{"formula": "Zn4Pb3SiAs8", "sg": "C2, monoclinic", "xc": "PET-OMAD-S (machine-learned potential)", "remark": "without LO-TO splitting", "top optical phonon [cm⁻¹]": 365}
{"formula": "lanthanum scandium iron oxide La2ScFeO6", "sg": "P-6m2, hexagonal", "xc": "DFT-r2SCAN", "mean electron mass [electron masses]": 0.74}
{"formula": "cesium potassium zirconium selenide Cs2K2ZrSe4", "sg": "C222, orthorhombic", "xc": "TPSS", "calculated smallest direct gap [eV]": 2.765}
{"formula": "D022 Mn3Ga", "sg": "I4/mmm, tetragonal", "case": "at a pressure of 4 GPa", "xc": "DFT-r2SCAN", "net moment [μB per atom]": 1.50, "measured": "Mn3Ga (D022, I4/mmm) at ambient pressure: saturation moment per atom 0.26 μB"}
{"formula": "intermetallic La3Mg4Lu", "sg": "P4/mmm, tetragonal", "xc": "rev-vdW-DF2", "density of states within about 0.2 eV of the Fermi level [states/eV per atom]": 1.035}
{"formula": "LaAgTiO4", "sg": "P4/nmm", "case": "at 12 GPa", "xc": "DFT-PBEsol", "volume [Å³ per atom]": 12.0, "measured": "LaAgTiO4 (P4/nmm) at ambient pressure: volume 13.31 Å³/atom (diffraction)"}
{"formula": "tantalum telluride Ta6Te", "sg": "C2/c, monoclinic", "xc": "r2SCAN+SOC", "remark": "doubtful: it includes the strain energy of another functional's geometry", "energy of formation [eV per atom]": 0.09}
{"formula": "intermetallic Mg3HfTi2Ag6", "sg": "Cmmm, orthorhombic", "case": "-1% [100] uniaxial strain", "xc": "DFT-r2SCAN", "net moment [μB per atom]": 0.27}
{"formula": "titanium tungsten selenide TiWSe4", "sg": "P2/m, monoclinic", "case": "at the lattice parameters of HfWSe4", "xc": "SG4", "density of states within about 0.2 eV of the Fermi level [states/eV per atom]": 0.676}
{"formula": "Ag3CuRu2", "sg": "Amm2", "xc": "DFT-PBEsol", "volume [Å³ per atom]": 14.8}
{"formula": "Be3Cd3SeTe5", "sg": "P3m1, trigonal", "xc": "MACE-MPA-0 (machine-learned potential)", "remark": "without LO-TO splitting", "top optical phonon [cm⁻¹]": 498}
{"formula": "Mg3ZnSeS2Te", "sg": "Fmm2, orthorhombic", "xc": "PET-OMat-S (machine-learned potential)", "shear modulus (Hill average) [GPa]": 18.84, "Young's modulus (Hill average) [GPa]": 50.03, "highest zone-centre vibration of the computed cell [cm⁻¹]": 349.4, "energy relative to the Pmm2 order with 57% unlike pairs [meV/atom]": -10.19, "Poisson's ratio (Hill average)": 0.328, "longitudinal speed of sound in a polycrystal [km/s]": 4.715}